Simulation summary

Crystal & Symmetry & Case & Method & Remark & Result & expt. \\
\hline
rhombohedral ScFe$_6$Ge$_4$(0001) & R$\bar{3}$m & 19.6-Å-thick slab & DFT-PBEsol & not the ground state & net magnetic moment μ 0.98 μB per atom & - \\
Heusler MnCo2Si & Fm-3m & Au substituting for Si, 1 in 8 & DFT-r2SCAN & - & unit cell dimension a 5.634 angstrom; mean dopant–neighbour distance over the 8 closest atoms 2.520 angstrom; per-atom volume change ΔV/V$_0$ 2.667 % & - \\
β-YDS & - & - & MACE-MPA-0 (machine-learned potential) & - & atomic volume 13.5 Å3/atom & volume 12.91 Å³/atom (100 K, diffraction) \\
monoclinic Sc$_3$Au$_2$Al$_2$Zn$_2$ & Cm & - & r2SCAN+SOC & doubtful: the cell and its end members may not have kept one structure & formation energy referenced to the C2/m phases of Sc$_3$Au$_2$Zn$_4$ and Sc$_3$Au$_2$Al$_4$ -10.74 meV atom⁻¹ & - \\
Ag2WSe4 & I-42m & sheet, 1 layer & rVV10 & - & cleavage energy E$_{cl}$ 0.38 J/m^2 & - \\
ZrTaTiWC4 & Cm & - & PET-OMat-S (machine-learned potential) & - & atomic volume 11.2 Å3/atom & - \\
monoclinic LaCN$_2$F(110) & P2$_1$/m & 9.4-Å-thick slab & DFT-HSE06 & - & calculated lowest direct bandgap 4.484 eV & - \\
hexagonal ScAuIn(11$\bar{2}$0) & P$\bar{6}$m2 & 4.7-Å-thick slab & DFT-HSE06 & doubtful & near-Fermi-level density of states (DOS, window half-width ≈ 0.2 eV) 0.965 states/eV per atom & - \\
MoSi2-type Ti$_2$Pd & I4/mmm & molybdenum dopant on a palladium site (Mo$_\text{Pd}$), 1 out of 9 & DFT-r2SCAN & doubtful & substitutional energy 1.08 eV & - \\
orthorhombic Y$_4$Au$_3$Zn & Pmm2 & - & SOGGA & - & near-Fermi-level density of states (DOS, window half-width ≈ 0.4 eV) 0.864 states/eV per atom & - \\
Mg2La2ZnCdIn2 & P-4m2 & - & DFT-HSE06 & doubtful: it includes the strain energy of another functional's geometry & formation energy referenced to the F$\bar{4}$3m phases of MgLaZnIn and MgLaCdIn -4.849 meV atom⁻¹ & - \\
tetragonal Cd$_2$SPo & I$\bar{4}$2d & - & HISS+SOC & - & CBM effective mass 0.07 m_0 & - \\
monoclinic PoSbI & C2/m & tellurium dopant on an iodine site (Te$_\text{I}$), 1 out of 12 & r2SCAN+D4 & doubtful: it includes the strain energy of another functional's geometry & substitutional energy 1.39 eV & - \\
Pd3Rh4PtAg4 & Cm & - & DFT-HSE06 & - & near-Fermi-level density of states (DOS, window half-width ≈ 0.4 eV) 0.766 states/eV per atom; formation energy referenced to the P2/m phases of RhPtAg and PdRhAg -5.661 meV atom⁻¹ & - \\
monoclinic ordered W$_{0.5}$Mo$_{0.5}$SSe & P2/m & ultrathin sheet, 1-layer-thick film & r2SCAN+D3(BJ) & doubtful & conduction band minimum below the vacuum level 4.40 eV & - \\
hexagonal molybdenum ditelluride (MoTe$_2$) & P6$_3$mc & ultrathin sheet, 3 ML & HISS & doubtful & VBM depth below vacuum 5.26 eV & MoTe2 (P63/mmc): ionisation energy 4.9 eV ((0001) face, photoemission) \\
tetragonal PtCu(001) & I4$_1$/amd & 20.9-Å-thick slab & DFT-r2SCAN & - & surface energy 1.98 J/m^2 & - \\
orthorhombic GaB$_4$P$_5$ & Imm2 & - & DFT-PBEsol & - & calculated energy separation between the highest filled and lowest empty states 0.155 eV & - \\
In3Al3P2As4 & P3m1 & neutral As-on-In antisite (site 2 of 3), 48-atom cell, from the pure elements & SevenNet-l3i5 (machine-learned potential) & - & defect formation enthalpy ΔH$_f$ 0.93 eV & - \\
cubic NaBa$_2$RuO$_6$(110) & Fm$\bar{3}$m & 8.7-Å-thick slab & DFT-r2SCAN & - & surface energy 0.73 J/m^2 & - \\
hexagonal Rh$_3$Cu(11$\bar{2}$0) & P$\bar{6}$m2 & 4.0-Å-thick slab & DFT-HSE06 & - & near-Fermi-level density of states (DOS, window half-width ≈ 0.2 eV) 0.603 states/eV per atom & - \\
Sc2MoAl3 & R-3m & - & DFT-r2SCAN & - & near-Fermi-level density of states (DOS, window half-width ≈ 0.4 eV) 0.674 states/eV per atom & - \\
monoclinic Pb$_3$SSe$_2$ & C2/c & tellurium dopant on a sulfur site (Te$_\text{S}$), 1 out of 6 & DFT-r2SCAN & - & substitutional energy 0.53 eV & - \\
cubic Sc2O3 & Ia-3 & Ta substituting for Sc (site 1 of 2), 1 in 16 & DFT-r2SCAN & doubtful & total magnetic moment per cell 1.926 μ_B & - \\